DFT results

PBEsol predicts that L10 CoPt (-1.5% biaxial strain in the (001) plane) has a magnetic moment per atom of 1.08 μ_B/atom. When unstrained CoPt (P4/mmm) is measured, the net moment is 1.2 μB/atom.
PET-OMat-S (machine-learned potential) gives AlAs4B2Ga (space group P1, #1) a formation enthalpy of 0.00 eV per atom.
r²SCAN+rVV10 gives MoSe8Sn3 (space group P3m1, #156) a calculated E_gap of 0.00 eV.
r2SCAN predicts that LaO6Sr2Ta (space group R-3, #148) has a calculated minimum direct band gap of 4.460 eV.
PBEsol predicts that Sc4AuAg2Al (space group R-3m) (on the lattice of Sc4AuAg2In) has a K_0 of 83 GPa.
HSE06+D3 gives SO2 (space group Aea2) (at 6 GPa) a calculated minimum direct band gap of 4.731 eV and a hole conductivity effective mass (directional harmonic mean) of 1.359 mₑ.
GW (G₀W₀@PBEsol) gives AlBrF (space group P-1, #2) a calculated E_gap of 5.04 eV.
PET-OMat-S+D3(BJ) (machine-learned potential) gives In4SSeTe2 (space group R3m, #160) an arithmetic mean of the Voigt and Reuss shear moduli of 14.44 GPa, an isotropic Young's modulus in the Voigt–Reuss–Hill (VRH) scheme of 36.80 GPa, a single-crystal elastic constant C11 of 57.95 GPa, a single-crystal elastic constant C12 of 21.13 GPa, a single-crystal elastic constant C13 of 15.06 GPa and a single-crystal elastic constant C33 of 35.56 GPa.
PBEsol gives ReNiZn4Cd2 (space group P4/mmm) a volume per atom of 14.6 Å³/atom.
OFR2 gives CuMnSc2Si4 (space group Amm2, #38) a N(E) within ~0.2 eV of E_F of 0.484 states/eV per atom.
PBEsol predicts that AuCu3-type Pb3U has a K_0 of 66 GPa.
PBEsol gives Ag2MgSSnTe3 (space group Cc, #9) an arithmetic mean of the Voigt and Reuss shear moduli of 12.89 GPa, an isotropic Young's modulus in the Voigt–Reuss–Hill (VRH) scheme of 35.11 GPa, an isotropic Poisson ratio (VRH) of 0.362, a polycrystalline longitudinal sound velocity of 3.331 km s⁻¹, a transverse acoustic velocity v_T in polycrystalline form of 1.549 km s⁻¹ and a Debye temperature (elastic) of 167.3 K.
PBEsol gives LaIrGe3 (space group I4mm) a volume per atom of 19.6 Å³/atom.
PET-OMAD-S (machine-learned potential) predicts that Ba2CaAs2 (space group Ibam) has a K_0 of 33 GPa.
HSE06 predicts that CrMnV8 (space group C2/m, #12) has a formation enthalpy of 0.16 eV per atom.
PET-OMat-S (machine-learned potential) predicts that C5Hf4Ti (space group R-3m, #166) has a formation enthalpy of -0.95 eV per atom.